Computed values

| formula | space group | system | method | atomic volume [Å^3/atom] | experimental value |
|---|---|---|---|---|---|
| GaIn2BN4 | Cm | at p = 4 GPa | DFT (PBE) | 12 | - |
| CSi7 | R3 | uniaxial [11-20] strain of -1.5% | DFT (PBE) | 16 | - |
| Li3VO4 | Pmn2_1 | at p = 3 GPa | DFT (PBEsol) | 10 | Li3VO4 (Pmn21) at ambient pressure: volume 10.65 Å³/atom (diffraction) |
| GeGa2Te4 | I-4m2 | at 4 GPa | DFT (LDA) | 24 | - |
| AlB3N3P | Imm2 | - | rev-vdW-DF2 | 11 | - |
| MgNi2Sn | Fm-3m | - | DFT (r2SCAN) | 14 | volume 14.17 Å³/atom (diffraction) |
| Pb4Sb2S5Te2 | R-3m | - | rev-vdW-DF2 | 28 | - |
| delta′-NbN | P63/mmc | - | DFT (LDA) | 10 | volume 10.55 Å³/atom (diffraction) |
| In2GaAlAs4 | Cm | - | MACE-MPA-0+D3(BJ) (machine-learned potential) | 26 | - |
| BaPd2Bi2 | P4/mmm | - | DFT (r2SCAN) | 28 | - |
| ZrSiC2 | P3m1 | - | DFT (PBE) | 13 | - |
| L12 Ni3Fe | Pm-3m | - | DFT (PBE) | 11 | volume 11.14 Å³/atom (diffraction) |
| CsKPtF6 | F-43m | +3% uniaxial strain along [111] | DFT (PBEsol) | 19 | - |
| TaWMo2Se8 | P3m1 | -1% biaxial strain in the (0001) plane | GFN1-xTB (tight binding) | 19 | - |
| Y2AuO4 | I4/mmm | - | SevenNet-l3i5 (machine-learned potential) | 14 | - |
| Fe4Co | Fmmm | - | DFT (PBEsol) | 11 | - |